Computed values

DFT (r2SCAN) gives Mo2P3As (Cm) a density of states within about 0.4 eV of the Fermi energy of 0.172 states/eV per atom.
HSEsol predicts that Hf2Ti3CN4 (110) (I4mm) (film 6.5 angstroms in thickness) has a WF of 2.6 eV.
DFT (LDA) gives V2CdBr6 (C2/m) a magnetization M of 0.7 μ_B/atom.
TM gives Se-site N in Ag3TeSe3Br (R3m) (1 out of 12) a computed largest gap near E_F of 0.898 eV and a computed energy gap between occupied and unoccupied states of 0.000 eV.
DFT (PBEsol) predicts that a neutral Pt-site vacancy in Nb2PtNi (P4/mmm) (periodic cell with 32 atoms) has a density of states within about 0.4 eV of the Fermi energy of 0.804 states/eV per atom.
r2SCAN+D3(BJ) gives a sheet of Ca2In2S5 (P-3m1) (1 layer) an ionization energy of 5.9 eV.
DFT (r2SCAN) gives Ti substituting for Lu in Lu2MnSe4 (I41/amd) (1 in 8) a net spin magnetisation per cell of 21 Bohr magnetons and a maximum atom-resolved spin moment of 4.475 Bohr magnetons.
DFT (r2SCAN) predicts that Ba3Fe3Si2TaO14 (P321) (remark: not the ground state) has a lattice parameter a of 8.583 Å and a c-axis lattice parameter of 5.244 Å. When it is measured, a = 8.523, c = 5.235 Å (295 K, X-ray powder diffraction).
rMS-RPBEl gives CeIrIn5 (P4/mmm) a density of states within about 0.4 eV of the Fermi energy of 0.749 states/eV per atom, a spin polarization near the Fermi level of 44.48 % and a maximum atom-resolved spin moment of 0.772 Bohr magnetons.
DFT (PBEsol) gives MgPb2SnSe2S2 (P21/m) a mean Mg–neighbor distance (6 nearest neighbors) of 2.736 Å.
DFT (r2SCAN) gives TiHfCN (P4/mmm) a computed energy gap of 0.0 eV.
r2SCAN+D3(BJ) predicts that a neutral Sn vacancy in La2SnI2 (P-3m1) (35-atom cell) has an average displacement of first-nearest-neighbor atoms away from the defect site of 0.014 Å and a largest atomic shift in the host crystal of 0.067 Å.
hybrid DFT (HSE06) predicts that Al-site Sb (6-fold site) in delta-Al3Ni2 (1 out of 18) (remark: doubtful: it includes the strain energy of another functional's geometry) has a substitution energy of 1.2 eV.
r2SCAN+SOC predicts that Zn2AlTe4 (P-42m) has a density of states within about 0.4 eV of the Fermi energy of 0.481 states/eV per atom.
MACE-MPA-0 (machine-learned potential) predicts that MgLa2Co2 (Immm) (remark: doubtful: it relaxed to a cell whose proportions differ from the given one's by over 8%; without LO-TO splitting) has a top zone-centre optical mode of 239 cm⁻¹.
r2SCAN+SOC predicts that Cu-site Pd in Ti3Co2Cu3 (P-62m) (1 out of 9) (remark: doubtful: it includes the strain energy of another functional's geometry) has a substitution energy of -1.0 eV.
DFT (LDA) gives In2AsSb (I-42d) a formation energy of -0.1 eV per atom.
PET-MAD-S 1.6 (machine-learned potential) gives La2GaAl2Si3 (Pm) an arithmetic mean of the Voigt and Reuss shear moduli of 44.83 GPa, a polycrystalline Young's modulus (Hill) of 108.3 GPa, a highest Γ-point phonon frequency of the simulation cell of 328.4 cm⁻¹, a ΔE_mix vs. Amm2 La2GaAl5 and Amm2 La2GaSi5 of -34.77 meV/atom, a Poisson's ratio (Hill) of 0.208 and a polycrystalline longitudinal elastic wave velocity v_l of 4.986 km s⁻¹.
hybrid DFT (HSE06) gives In-site Hf in CuAu-ordered copper indium sulfide (P-4m2) (1 out of 8) (remark: doubtful: it includes the strain energy of another functional's geometry) a substitution energy of -0.8 eV.
hybrid DFT (HSE06) predicts that Si-site Fe in chalcopyrite zinc silicon phosphide (1 out of 8) has a substitution energy of 2.8 eV.
MACE-MPA-0 (machine-learned potential) predicts that SrY4Rh5 (P4/mmm) has a formation energy of -0.7 eV per atom.
hybrid DFT (HSE06) predicts that the (001) surface of Sn2GeSi (P21/m) (20.9 Å film, hydrogen-capped) has a computed minimum vertical band gap of 0.868 eV.
SevenNet-l3i5 (machine-learned potential) predicts that ordered Nb2W2.5Mo0.5 (101) (P4/mmm) (film 12.5 angstroms in thickness) has a surface energy σ of 3.8 J/m².
hybrid DFT (HSE06) predicts that La2YLuO6 (R3) has a lattice parameter a of 5.930 Å and a c-axis lattice parameter of 15.52 Å.